Cd3HgTe4 [P3m1], neutral vacant Cd site (VCd) (site 2 of 3), pure-element reservoirs, 32-atom supercell | DFT (LDA) (remark: doubtful: it includes the strain energy of another functional's geometry) | energy of formation: 2.50 eV
Al6NP3As2 [Pm] | GFN1-xTB (tight binding) | shear sound speed (polycrystalline): 3.351 km s⁻¹ | Debye characteristic temperature from elastic data: 411.6 K
Ta8Nb5 [P-1], (100) surface, 10.5 Å film | MACE-MPA-0 (machine-learned potential) | surface energy γ: 2.35 J/m²
Sc2Zr3Zn2 [R3m], (11-20) slab, 9.5 Å thick film | HSE03 (remark: doubtful: the average over energy may be far from the value at the Fermi level itself, and can even change the other way) | average DOS within approximately ±0.2 eV of the Fermi level: 0.804 states/eV per atom
Ni5PdGe3 [Amm2] | DFT-PBEsol | E_form: -0.35 eV atom⁻¹
SrTa2O6 [P4/mmm] | DFT-PBEsol | calculated maximum bandgap in the neighbourhood of the Fermi energy: 2.139 eV | calculated ε(lowest unoccupied) − ε(highest occupied): 2.139 eV [observed: SrTa2O6 (Pnma): band gap = 4.4 eV (powder, diffuse-reflection absorption spectroscopy)]
Pt2In3 [P-3m1], Ge-for-Pt substitution (GePt), substitution level 1/12 | DFT-HSE06 | average DOS within approximately ±0.4 eV of the Fermi level: 0.235 states/eV per atom
MgCd6SeTe6 [R3m], Zn-for-Cd substitution (ZnCd) (site 4 of 6), 16.7% Zn substitution | PBE0 | calculated maximum bandgap in the neighbourhood of the Fermi energy: 2.229 eV | calculated ε(lowest unoccupied) − ε(highest occupied): 2.229 eV
Hf4ZnAlN2 [P-6m2], (11-20) slab, 8.0 Å thick film | DFT-r2SCAN | average DOS within approximately ±0.2 eV of the Fermi level: 0.535 states/eV per atom
ScSbTe [I4/mmm] | r2SCAN+D3(BJ) | E_form: -1.00 eV atom⁻¹
Cu2ZnGeS2Te2 [Fmm2], neutral Zn-on-Ge antisite, 32-atom cell | DFT-PBEsol | average DOS within approximately ±0.4 eV of the Fermi level: 0.268 states/eV per atom
Cs4BeP2 [R-3m] | DFT-r2SCAN | direction-averaged hole mass mh (harmonic mean): 1.305 m0 | modulus of rigidity (Hill average): 6.78 GPa | polycrystalline Young's modulus (Hill): 17.71 GPa | second-order elastic constant C11: 25.81 GPa | second-order elastic constant C12: 12.78 GPa | second-order elastic constant C13: 6.24 GPa
NbWMo, slab model of the (110) surface, thickness ≈ 8 Å, indexed as {10-10} in the underlying hexagonal cell | DFT-r2SCAN | average DOS within approximately ±0.2 eV of the Fermi level: 0.813 states/eV per atom
Co2Sb3 [R-3c] | DFT (LDA) (remark: doubtful: the average over energy may be far from the value at the Fermi level itself, and can even change the other way) | average DOS within approximately ±0.4 eV of the Fermi level: 0.718 states/eV per atom
GeP, two-dimensional crystal | DFT (LDA) | electron affinity χ: 4.73 eV
MgSbSe2I [C2/m], (010) slab, 6.1 Å thick film | EV93 | electron affinity χ: 4.09 eV
CaIr2SiGe [P4/nmm], (100) slab, 4.1 Å thick film | DFT (LDA) | workfunction: 4.32 eV
BaAgI3 [C2/m], (001) surface, 20.3 Å film | DFT-HSE06 | calculated band gap Eg: 3.71 eV
Cs3TaO4 [I-42m], (100) slab, 6.1 Å thick film | HSE12s | IP: 4.92 eV
Zr3TiTe8 [R-3m], two-dimensional crystal, 1-layer-thick film | r2SCAN+D3(BJ) | workfunction: 5.00 eV
Ba2Ag3In6 [P31m] | DFT-r2SCAN | lattice constant a: 8.677 Å | c: 4.696 Å
Sr3MgAl8 [R3m], Tl substituting for Al (site 2 of 4), 1 in 32 | DFT-r2SCAN | lattice constant a: 5.741 Å | c: 28.38 Å | doped-site bond distance d_avg, averaged over the 6 nearest neighbours: 3.040 Å | change in average atomic volume: 0.962 %
Ti3Cu3S8 [R-3m], neutral vacant Cu site (VCu) (4-fold site), pure-element reservoirs, 28-atom supercell | DFT-PBEsol | energy of formation: 0.95 eV
BaMgAu2Ga [I-4m2] | DFT-PBEsol | average DOS within approximately ±0.2 eV of the Fermi level: 0.519 states/eV per atom | modulus of rigidity (Hill average): 18.40 GPa | polycrystalline Young's modulus (Hill): 50.18 GPa | second-order elastic constant C11: 83.61 GPa | second-order elastic constant C12: 48.66 GPa | second-order elastic constant C13: 52.13 GPa